Calculated properties

Formula, Space group, System, Method, Remark, Result, measured
trigonal Si3C2Sn, "P3m1, #156", +2.4% biaxial strain in the (0001) plane, PBE, -, ε_⊥ (normal to the (0001) plane) -0.749 %, -
trigonal PbSi3C2Ge2, "P3m1, #156", -, PBEsol, -, enthalpy of formation 0.60 eV atom⁻¹, -
rhombohedral IrV3O6, "R3m, #160", -3% biaxial strain in the (0001) plane, PET-OMAD-S (machine-learned potential), -, strain-induced change in total energy 19.98 meV per atom; mean in-plane normal stress in the tension-positive convention -4.659 GPa, -
HfZrSe4, P-4m2, -, PBE, -, enthalpy of formation -1.05 eV atom⁻¹, -
SnSi3O8, Fmm2, -, PBE, doubtful, hole eff. mass (directional harmonic avg.) 2.020 m₀, -
TlI, P63/mmc, -, r2SCAN+rVV10, -, structural energy difference relative to the Cmcm form 124.7 meV per atom, -
monoclinic GeSi2O6, "C2, #5", -, PBEsol, -, average electron effective mass 0.52 m₀, -
wurtzite InP, P63mc, -, LAK, -, C13 34.68 GPa; C33 143.0 GPa; C44 24.43 GPa; Poisson's ratio ν_H in the Hill approximation 0.310; Vickers hardness H_V from an empirical formula 4.365 GPa; polycrystalline P-wave velocity 4.811 km/s, "InP (F-43m): microindentation hardness 4.3 GPa (300 K); InP (zincblende, F-43m): Poisson's ratio 0.369 (single crystal, 300 K, stress and transverse strain within {111} plane, from measured elastic constants, ultrasonic wave velocities), longitudinal speed of sound 5.13 km/s (300 K)"
monoclinic Cd3ZnS2Se2, "Pm, #6", -, PBEsol, -, volume 25.0 Å3/atom, -
orthorhombic VPbO4, "Cmmm, #65", on the lattice of VSnO4, LAK, -, calculated band gap 0.49 eV, -
tetragonal In3GaSe4, "I422, #97", -, PET-OMAD-S (machine-learned potential), -, volume 25.3 Å3/atom, -
trigonal CdZnSeTe, "P3m1, #156", -1.5% uniaxial strain along [1-100], PBE, without LO-TO splitting, top zone-centre optical mode 194 cm^-1, -
monoclinic Zr4Cr3N7, "C2/m, #12", -1% uniaxial strain along [100], PBEsol, -, unit-cell parameter a 9.583 Å; unit-cell edge length b 4.450 Å; unit-cell edge length c 6.993 Å; crystallographic density D_x 6.964 g/cm3; ⟨d_NN⟩ 2.109 Å; minimum distance from Zr to its nearest neighbors 2.161 Å, -
zinc-blende boron monophosphide, "F-43m, #216", -, PET-OMAD-S (machine-learned potential), -, volume 11.5 Å3/atom, volume 11.68 Å³/atom (diffraction)
orthorhombic Cr2HfZrN4, "Cmmm, #65", -, PBE, -, N(E) within ~0.2 eV of E_F 0.360 states/eV per atom; near-E_F spin polarization 22.27 %; maximum spin magnetic moment on a single atom 2.765 μ_B, -
monoclinic YInGa2O6, "Cm, #8", -, GW (G0W0@PBE), -, calculated minimum vertical band gap 3.306 eV, -